DFT results

[DFT-PBE] murdochite-type Ni6MnO8 (space group Fm-3m), -0.5% axial strain in the [110] direction (remark: not the ground state): density of states within about 0.4 eV of the Fermi level = 0.482 states/eV per atom, spin polarisation near the Fermi level = -12.96 %, largest spin moment on one atom = 2.738 μB, energy relative to the unstrained cell = 0.137 meV/atom, uniaxial stress, positive in tension = -0.672 GPa
[optB88-vdW] AgCu5Sn2 (space group Pm): density of states within about 0.4 eV of the Fermi level = 0.253 states/eV per atom
[DFT (r2SCAN)] InCuO (space group C2/c): density of states within about 0.4 eV of the Fermi level = 0.176 states/eV per atom
[DFT-PBEsol] Ta5N6 (space group P63/mcm), +4.5% biaxial strain in the (10-10) plane, other dimensions held (remark: doubtful): density of states within about 0.4 eV of the Fermi level = 0.297 states/eV per atom
[SCAN] WCo2Al (space group Fm-3m), spins alternating (001) planes: density of states within about 0.4 eV of the Fermi level = 0.538 states/eV per atom, largest spin moment on one atom = 1.188 μB
[DFT (r2SCAN)] PdPt2Co3O6 (space group C2/m), at 8 GPa: density of states within about 0.4 eV of the Fermi level = 0.187 states/eV per atom
[r2SCAN+rVV10] WNbAlN3 (space group P-6): density of states within about 0.4 eV of the Fermi level = 0.244 states/eV per atom
[GFN1-xTB (tight binding)] TaW3S8 (space group Pmm2), -3% biaxial (010) strain at constant perpendicular cell length: density of states within about 0.4 eV of the Fermi level = 0.367 states/eV per atom, energy relative to the unstrained cell = 23.62 meV/atom, mean in-plane stress, positive in tension = -8.024 GPa
[DFT-PBEsol] Co3Pt2Cu3Al8 (space group Pmm2): density of states within about 0.4 eV of the Fermi level = 0.383 states/eV per atom, spin polarisation near the Fermi level = 1.45 %, largest spin moment on one atom = 0.552 μB
[DFT (LDA)] antiperovskite MgCCo3, in the ferromagnetic phase: density of states within about 0.4 eV of the Fermi level = 0.952 states/eV per atom, spin polarisation near the Fermi level = -26.69 %, largest spin moment on one atom = 0.348 μB
[DFT-PBE] MoNbN2 (space group P321): density of states within about 0.4 eV of the Fermi level = 0.562 states/eV per atom
[DFT-PBE] TaNBr (space group P-3m1): density of states within about 0.4 eV of the Fermi level = 0.523 states/eV per atom
[BLYP] ordered W0.25Mo0.75N (space group P63mc), at 5 gigapascals: density of states within about 0.4 eV of the Fermi level = 0.398 states/eV per atom
[DFT-PBEsol] HfTi2Mo3N6 (space group P3m1), +1.6% biaxial (0001) strain at constant perpendicular cell length: density of states within about 0.4 eV of the Fermi level = 0.417 states/eV per atom, energy relative to the unstrained cell = 10.61 meV/atom, mean in-plane stress, positive in tension = 10.46 GPa
[DFT-PBEsol] Nb3MoCo8 (space group P-4m2): density of states within about 0.4 eV of the Fermi level = 1.641 states/eV per atom, largest spin moment on one atom = 0.000 μB
[DFT-PBEsol] brunogeierite (GeFe2O4): density of states within about 0.4 eV of the Fermi level = 0.459 states/eV per atom, spin polarisation near the Fermi level = -98.92 %, largest spin moment on one atom = 3.560 μB [experimental value: ordered moment = 4.05 μB (for Fe, the largest amplitude of a modulated moment, at 1.8 K, by neutron diffraction, on a powder)]